Calculations on a Hf substitutional on W (HfW) in Rh₃W (space group P6₃/mmc, No. 194) (on 1 of 6 sublattice sites) with DFT-HSE06 (remark: doubtful: the average over energy may be far from the value at the Fermi level itself, and can even change the other way) yield a N(E) within ~0.4 eV of E_F of 0.515 states/eV per atom. With DFT-HSE06, we obtain for an In₃Pt₂La₃(10-10) slab (space group P-62m, No. 189) (20.2 Å thick film) (remark: doubtful) a N(E) within ~0.2 eV of E_F of 0.546 states/eV per atom. Calculations on an Y₃C(010) slab (space group Immm, No. 71) (9.9 Å thick film) with DFT-HSE06 (remark: doubtful: it includes the strain energy of another functional's geometry) yield a γ_surf of 0.82 J/m^2. With DFT-PBEsol, we obtain for La4YAu5 (space group P4/mmm) a K_0 of 79 GPa. With r²SCAN+D3(BJ)-ATM, we obtain for InAu₂ (space group I4/mcm, No. 140) an atomic volume of 20.6 A^3/atom. Calculations on a neutral In-on-Zn antisite defect (InZn) in InZnCa (space group Pnma, No. 62) (calculated in a cell of 24 atoms) with DFT-HSE06 yield a N(E) within ~0.4 eV of E_F of 0.322 states/eV per atom. With DFT-HSE06, we obtain for Nb substituting for Co in Mn2CoAl (space group F-43m) (1 in 8) (remark: doubtful: the moment doesn't fit the electron count, so bands are partly filled on this k-mesh) a computed occupied-unoccupied gap of 0.000 eV, a total spin magnetic moment of the cell of 61.75 μ_B and a highest spin moment of any atom of 3.774 μ_B. Calculations on a Ba substitutional on Sr (BaSr) in AgRhCa₆Sr₂ (space group Fm-3m, No. 225) (on 1 of 8 sublattice sites) with DFT-PBEsol yield a N(E) within ~0.4 eV of E_F of 0.789 states/eV per atom. With DFT-PBEsol, we obtain for Au₄Nb (space group I4/m, No. 87) a C44 of 43.05 GPa, a Poisson's ratio ν_H in the Hill approximation of 0.420, an aggregate compressional wave velocity V_P of 3.676 km/s, a transverse sound velocity v_t of the polycrystalline aggregate of 1.365 km/s and a θ_D from the mean sound velocity of 179.6 K. Calculations on ordered Hf₀.₂₅Zr₁.₇₅S (space group Cmc2₁, No. 36) (far configuration) with DFT-r2SCAN yield a N(E) within ~0.4 eV of E_F of 0.466 states/eV per atom and a pair association energy (negative favors association) of -0.002 eV. Calculations on a neutral F interstitial defect (Fᵢ) in Ni₂MgO₄ (space group C2/m, No. 12) (pure-element reservoirs, 28-atom supercell) with DFT (LDA) (remark: doubtful: it includes the strain energy of another functional's geometry) yield a defect formation enthalpy ΔH_f of -2.42 eV. In experiments on Au2Ho (I4/mmm), the ordered moment is 6.4 μB (for Ho, neutron powder diffraction). Calculations on Au₂Ho (space group I4/mmm, No. 139) with PBEsol+U yield a highest spin moment of any atom of 3.965 μ_B. Calculations on Nb2VMo (space group F-43m) with DFT-r2SCAN yield a lattice parameter a of 6.364 Å, a density ρ of 8.573 g cm⁻³, an average nearest-neighbor distance of 2.756 Å and a minimum nearest-neighbour distance of 2.756 Å. Calculations on a L10 FeNi(110) slab (3.5 Å thick film) with DFT-PBEsol yield a γ_surf of 2.70 J/m^2. Calculations on a sheet of Li2UBr6 (space group P-31c) (2 layers) with r²SCAN+D3(BJ) (remark: not the ground state) yield a hole effective mass m_h* harmonically averaged over directions of 5.083 mₑ and a highest spin moment of any atom of 1.957 μ_B. With vdW-DF2, we obtain for a GaRuV(110) slab (space group I4mm, No. 107) (10.6 Å thick film) a N(E) within ~0.2 eV of E_F of 0.759 states/eV per atom.